## wolframite-type MgWO4
the Bethe-Salpeter equation for an X-ray absorption spectrum (on r2SCAN's bands) results
remark: at one of O's 2 sites
X-ray absorption cross section at the first maximum of the oxygen K edge from the Bethe–Salpeter equation: 3.14 Mb

## Sc3SnN (Pm-3m)
r2SCAN results
total magnetic moment per atom: 0.0 μB/atom

## Ca2AsI (R-3m)
r2SCAN+rVV10 results
calculated density: 3.85 g/cc
energy relative to the most stable decomposition products: -42 meV per atom
E_coh: 3.89 eV/atom

## Sc6CN2 (C2/m)
r2SCAN results
λ⟨ω²⟩ (r2SCAN): 372 meV²
logarithmic average phonon frequency ω_log in r2SCAN: 33.3 meV

## wurtz-stannite Cu2MgSiS4
HISS results
theoretical bandgap energy Eg from HISS: 3.68 eV
theoretical difference between the lowest direct and fundamental band gaps (E_dir − Eg) in HISS: 0.00 eV
lab value: optical gap = 3.2 eV (at an unstated temperature, by diffuse reflectance)

## ThOs2Ge2 (I4/mmm)
rev-vdW-DF2 results
formation energy from the elements: -0.4 eV/atom

## VO (Pmmn)
Boltzmann equation in r2SCAN+U results
remark: without scattering by spins
lattice thermal conductivity anisotropy κ_max/κ_min at room temperature (r2SCAN+U, BTE): 1.32
minimum over directions of the lattice thermal conductivity κl at room temperature from Boltzmann transport using r2SCAN with a Hubbard U correction: 55.59 W/m-K
mean phonon thermal conductivity κph at room temperature calculated using r2SCAN with a Hubbard U correction: 63.84 W/m-K

## AgCuHgSiTe4 (I-4)
r2SCAN results
lattice thermal conductivity κa at room temperature from r2SCAN BTE calculations: 1.00 W/m-K
component of the lattice thermal conductivity tensor along b at room temperature (DFT-r2SCAN, BTE): 1.00 W/m-K
κL along c at room temperature (r2SCAN-BTE): 0.98 W/m-K
Λ50 at room temperature (phonon BTE, r2SCAN): 80.7 nm
isotope-pure κph at room temperature, averaged over directions (BTE, r2SCAN): 1.00 W/m-K
largest eigenvalue of κ_lat (r2SCAN, phonon BTE, T = 300 K): 1.00 W/m-K